When Zn₂HfTiN₄ (Pc) is calculated with HSE06, the computed band gap is 2.7 eV.
When CaYbAs (I4/mmm) is calculated with r²SCAN+rVV10 (remark: the magnetic order is undecided), the maximum local magnetic moment is 0.07 μ_B, the magnetization is 0.01 T, the spin polarization ratio at the Fermi energy (absolute value) is 67 % and the energy change from FM to the most stable non-FM ordering is 0.0 meV per magnetic atom.
We ran HSE06 on Sr (Fm-3m) (no spin) and found that its volumetric mass density is 2.54 g/cc. Experiment gives Sr (Fm-3m) a density of 2.54 g/cm³ (at STP).
When CsLi₃Cl₄ (Cmcm) is calculated with r2SCAN, the volumetric mass density is 2.66 g/cc, the formation energy with respect to competing phases is 18 meV/atom and the cohesive energy is 3.43 eV/atom.
We ran r2SCAN on Zr3Pt2Be (Fd-3m) and found that its ΔE_f is -0.8 eV/atom.
When Na2Se (P-62m) is calculated with r2SCAN, the magnetization M is 0.0 μB per atom.
We ran vdW-DF3-opt2 on CsAcF₄ (R3̄m) and found that its magnetization M is 0.0 μB per atom.
We ran PBE on Li₄AgI₅ (I4̄) and found that its ΔE_f is -1.0 eV/atom.
When NaCuCl₃ (Pnma) is calculated with r2SCAN, the maximum local magnetic moment is 0.50 μ_B, the magnetization is 0.00 T and the energy change from FM to the most stable non-FM ordering is -78 meV per magnetic atom.
When Rb2HgCoF6 (Fm-3m) is calculated with r²SCAN+U, the magnetization M is 0.0 μB per atom.
We ran r²SCAN+rVV10 on CaMnO3 (R-3) and found that its average volume per atom is 11 Å3/atom.
When Os2Si3 (P-4c2) is calculated with r2SCAN, the average volume per atom is 14 Å3/atom. Measurements on Os2Si3 (P-4c2) find a volume of 13.75 Å³/atom (diffraction).
We ran PBEsol, fully quasi-harmonic on CsUSbO₆ (Imma) and found that its mean linear thermal expansion coefficient at 300 K (full QHA, PBEsol) is 5.3 ×10⁻⁶ K⁻¹.
When MnCrO₄ (manganese chromate) (I4₁md) is calculated with HSE06, the HSE06 band gap is 1.04 eV.
We ran r²SCAN+D4 on As₄O₄F₁₂ (P1̄) and found that its ΔE_f is -2.0 eV/atom.
When YFe₄Ge₂ (Pnnm) is calculated with r2SCAN, the average volume per atom is 15 Å3/atom.
We ran r²SCAN+U+rVV10 on KNiCrF₆ (P2/m) (remark: the magnetic order is undecided) and found that its maximum local magnetic moment is 2.39 μ_B, its magnetization is 0.10 T and its energy change from FM to the most stable non-FM ordering is -2 meV per magnetic atom.
We ran r2SCAN on Ca₂AuN (Cmcm) and found that its bulk modulus B_0 is 65 GPa.
We ran r²SCAN+rVV10 on Y₂Se₃ (yttrium sesquiselenide) (Fddd) and found that its volumetric mass density is 4.82 g/cc, its formation energy with respect to competing phases is -69 meV/atom and its cohesive energy is 5.55 eV/atom. Experimentally, Y2Se3 (Fddd) has a density of 5.13 g/cm³.
We ran r²SCAN+rVV10 on CdAs₂ (cadmium diarsenide) (Pna2₁) and found that its volumetric mass density is 5.37 g/cc, its formation energy with respect to competing phases is 24 meV/atom and its cohesive energy is 2.59 eV/atom. Experiment gives CdAs2 (I4122) a density of 5.8 g/cm³ (directly measured).
When Os₂Rh₂Ir (R3̄m) is calculated with r2SCAN, the magnetization M is 0.0 μB per atom.
We ran PBE on LiNiGe₂ (Cmcm) and found that its magnetization M is 0.0 μB per atom.
When GdPt3Ga6 (P-6m2) is calculated with r2SCAN, the average volume per atom is 18 Å3/atom.
We ran HSE06 on KRe₃O₂N₄ (Amm2) and found that its K_HSE06 is 104 GPa, its shear modulus calculated with the HSE06 hybrid functional is 52 GPa and its HSE06 Young's modulus is 133 GPa.
When Ca4TiN4 (P-1) is calculated with r2SCAN, the magnetization M is 0.0 μB per atom.
When BeCO₃ (beryllium carbonate) (Cc) is calculated with HSE06, the computed band gap is 7.7 eV.
We ran r2SCAN on LiLaSnP2 (P21/m) and found that its ΔE_f is -0.9 eV/atom.
When Na₃NbS₄ (I4̄3m) is calculated with PBE, the magnetization M is 0.0 μB per atom.
We ran PBEsol on KNi4Be2As2 (P4/mmm) and found that its magnetization M is 0.0 μB per atom.
When GdRh₂Be₂ (P3̄m1) is calculated with PBE, the average volume per atom is 16 Å3/atom.
When FeSb₃ (iron triantimonide) (Im3̄) is calculated with the calculation of magnetocrystalline anisotropy (cubic symmetry alone, to second order), the MCA constant K from self-consistent r2SCAN calculations is 0.00 MJ/m³ and the E_MCA per magnetic atom (self-consistent r2SCAN+SOC) is 0.000 meV.
When HfPt3 (P63/mmc) is calculated with r2SCAN, the ΔE_f is -1.1 eV/atom.